DFT results

PET-OMat-S (machine-learned potential) run on GaSe, sheet, -2% biaxial strain in its plane finished: strain energy = 7.327 meV atom⁻¹, mean in-plane 2D stress (positive = tensile) = -1.926 N/m
WC run on GeZr₄O₁₀ (I4/mmm) (remark: doubtful: the gap is so narrow that the bands may be crossed or inverted) finished: calculated lowest direct band-gap energy E_dir = 0.505 eV
DFT-PBE run on Sr2FeVO6 (P4/mmm), at 16 GPa finished: DOS within ~0.2 eV of E_F = 0.242 states/eV per atom, spin polarization near E_F = -39.91 %, maximum site-projected spin moment = 2.490 μB
DFT-PBEsol run on AgCl (P6₃mc) finished: elastic tensor component C33 = 38.35 GPa, elastic tensor component C44 = 1.66 GPa
DFT (LDA) run on PdNiGe2 (Pmn21), -0.5% uniaxial strain along [001] finished: DOS within ~0.2 eV of E_F = 0.327 states/eV per atom
DFT-PBEsol run on ordered Ge₀.₉Si₀.₁ (R3m), -0.5% biaxial strain in the (0001) plane finished: strain energy = 0.693 meV atom⁻¹, average in-plane stress (tensile positive) = -0.871 GPa
MEAM (force field) run on CrFeCoNi (Pmm2) finished: incompressibility = 195 GPa; vs expt.: CrFeCoNi (fcc, Fm-3m): bulk modulus = 206 GPa (third-order Birch-Murnaghan fit, high-pressure XRD)
PBE+U run on Sm₂CoMnO₆ (P2₁/c) finished: unit-cell edge length a = 5.382 angstrom, b-axis length = 5.646 angstrom, unit-cell parameter c = 9.365 angstrom, cell angle beta (conventional cell) = 124.9 degrees; vs expt.: a = 5.361, b = 5.564 Å (polycrystal, 295 K, powder XRD, on the paper's own axes)
PET-OMat-S+D3(BJ) (machine-learned potential) run on WMoS2Se2 (P-6m2), +3% biaxial strain in the (0001) plane finished: average volume per atom = 19.5 Å³ per atom
GW (G₀W₀@PBE) run on ScIn2AlO6 (P-6m2) finished: calculated lowest direct band-gap energy E_dir = 3.703 eV
PBE+D3(BJ) run on MoSeS (P3̄m1), +2.4% biaxial strain in the (0001) plane (remark: without LO-TO splitting) finished: highest phonon wavenumber at q = 0 (without LO–TO splitting) = 430 cm⁻¹; vs expt.: MoSeS (Janus 2H-type monolayer, P3m1): highest zone-centre phonon = 441 cm⁻¹ (monolayer, 298 K, Raman)
DFT (LDA) run on GeTe, two-dimensional crystal finished: ΔH_f = 0.06 eV per atom
DFT (LDA) run on HfZrN₂Br₂, two-dimensional crystal (remark: doubtful) finished: E_vac − E_VBM = 6.35 eV
LAK run on ZrTiSe₂Te₂ (P2/m) finished: calculated energy band gap = 0.00 eV
bond-order (force field) run on cubic CdSe (F4̄3m), -3% uniaxial strain along [001] finished: average volume per atom = 27.4 Å³ per atom; vs expt.: unstrained CdSe (P63mc): volume = 28.05 Å³/atom (diffraction)
DFT-PBE run on AlBNP (P3m1), -2% biaxial strain in the (0001) plane finished: lattice strain perpendicular to the (0001) planes = 0.579 %